PbSi$_{7}$C$_{3}$Ge$_{5}$ (space group R3m), at 12 GPa
functional: DFT (PBEsol)
density of states within about 0.4 eV of the Fermi level: 0.148 states/eV per atom

KInO$_{2}$ (space group R-3m)
functional: DFT-LDA
calculated smallest direct gap: 0.777 eV

AgCuAl$_{2}$S$_{4}$ (space group I-42m), at 5 GPa
functional: DFT (PBEsol)
electron effective mass: 0.23 electron masses

GeBi$_{2}$Te$_{4}$ (space group R3m), R3m atomic arrangement with 30% mixed pairs
functional: DFT-LDA
remark: doubtful: it includes the strain energy of another functional's geometry
formation energy: -0.17 eV per atom
measured: GeBi2Te4 (R-3m): formation enthalpy = -114 kJ/mol

ψ-Au$_{3}$In$_{2}$
functional: DFT (r2SCAN)
volume: 21.2 Å³ per atom

FeCuNi5 (space group Imm2)
functional: EAM (force field)
remark: without LO-TO splitting
highest zone-center phonon: 303 cm⁻¹

Cu2HgSnS2Te2 (space group C2)
functional: DFT (r2SCAN)
formation energy: -0.27 eV per atom

Cu$_{2}$PbSnSeTe$_{3}$ (space group Ama2)
functional: PBEsol0
calculated smallest direct gap: 1.829 eV

Ag$_{3}$TeSe$_{3}$Br (space group R3m)
functional: PET-OMat-S (machine-learned potential)
bulk modulus: 30 GPa

BaScRhO$_{6}$ (space group P-31c), (0001) biaxial strain, ε$_{∥}$ = -3%, ε$_{⊥}$ = 0
functional: DFT (r2SCAN)
magnetic moment: 0.22 μB per atom

bcc antimony, at 1 GPa
functional: DFT (PBEsol)
volume: 25.6 Å³ per atom
measured: Sb (R-3m) at ambient pressure: volume = 30.14 Å³/atom (diffraction)

TiW$_{6}$Al (space group R-3m)
functional: r²SCAN+SOC
volume: 15.7 Å³ per atom

Fe$_{5}$Ir (space group Amm2), shear strain of +0.75% between the [100] and [001] directions
functional: hybrid DFT (HSE06)
calculated band gap: 0.00 eV

AuGeSb (space group P2$_{1}$3)
functional: PET-MAD-S 1.6 (machine-learned potential)
bulk modulus: 89 GPa

LaMgGa (space group P63/mmc)
functional: DFT (PBEsol)
calculated band gap: 0.00 eV

Sc$_{3}$Sb$_{2}$Te (space group C2/m), Immm-ordered
functional: LAK
density of states within about 0.4 eV of the Fermi level: 0.429 states/eV per atom

Ruddlesden–Popper Sr$_{4}$Ti$_{3}$O$_{10}$, at 3 GPa
functional: DFT (PBEsol)
hole mass (harmonic mean over directions): 1.394 m_e

Ba$_{4}$Sr$_{3}$MgGe$_{4}$ (space group Pm)
functional: PET-OMat-S (machine-learned potential)
lowest optical phonon at the zone centre (negative if imaginary): 46.77 cm⁻¹

GeF$_{4}$ (germanium(IV) fluoride) (space group C2/c)
functional: HSE06+D3
calculated smallest direct gap: 8.343 eV

CuPN$_{2}$ (space group I-42d), -0.8% biaxial strain parallel to (100)
functional: hybrid DFT (HSE06)
remark: doubtful
hole mass (harmonic mean over directions): 1.602 m_e

DyPdCu$_{3}$Au (space group R3m)
functional: MACE-MPA-0 (machine-learned potential)
bulk modulus: 106 GPa

Co$_{4}$Al$_{3}$Ga (space group P4/mmm), at 10 GPa
functional: DFT (PBEsol)
lattice constant a: 2.785 Å
lattice constant c: 11.12 Å
density: 7.438 g/cm³
mean distance to the nearest neighbour: 2.409 Å
mean distance from the Ga site to its 8 nearest neighbours: 2.412 Å

PtAg$_{2}$CuIn$_{2}$ (space group P3m1)
functional: SOGGA
density of states within about 0.2 eV of the Fermi level: 0.251 states/eV per atom

Ga$_{3}$BN$_{2}$Sb$_{2}$ (space group Pm)
functional: HSE06+D3(BJ)
calculated band gap: 0.00 eV